Crystal, Space group, Case, observed, Theory, Remark, Result
Hg3Cd4S6Se, R3m, -, -, HSE06, -, electron effective mass m* 0.09 m_e
CuAu, I4_1/amd, -, CuAu (P4/mmm): formation enthalpy = -18 kJ/mol (320 K), LDA, doubtful: it includes the strain energy of another functional's geometry, formation energy from the elements -0.02 eV/atom
CrAs2, P63/mmc, -, -, HSE12s, -, lowest optical-branch frequency at the BZ center (negative for an imaginary mode) 68.69 1/cm
HfZr2C2, C2/m, -, -, r2SCAN+SOC, -, density of states within about 0.4 eV of the Fermi energy 0.412 states/eV per atom
chalcopyrite MgSiAs2, I-42d, at 0.5 GPa, -, r2SCAN+D3(BJ)-ATM, without LO-TO splitting, highest optical phonon frequency at Γ 401 1/cm
Al2VNb, I4/mmm, -, -, HSE06, -, computed band gap E_g 0.00 eV
GaBAsSb, Pmm2, -, -, PET-MAD-S 1.6 (machine-learned potential), -, lowest optical-branch frequency at the BZ center (negative for an imaginary mode) 103.4 1/cm
HfSiO4, P4/nbm, -, "HfSiO4 (I41/amd): thermal conductivity = 11 W/(m K) (polycrystal, 295 K), thermal conductivity = 13.3 W/(m K) (polycrystal, 97.6% dense, 303 K, laser flash and hot disk)", PET-MAD-S 1.6+D3(BJ) (machine-learned potential), -, "lattice thermal conductivity at room temperature, averaged over x, y and z 15.97 W/m·K; phonon thermal conductivity κ_ph in the plane normal to c at room temperature 13.98 W/m·K; lattice thermal conductivity κ_L along c at room temperature 19.95 W/m·K; mean κ_lat of the monoisotopic crystal at room temperature 16.11 W/m·K"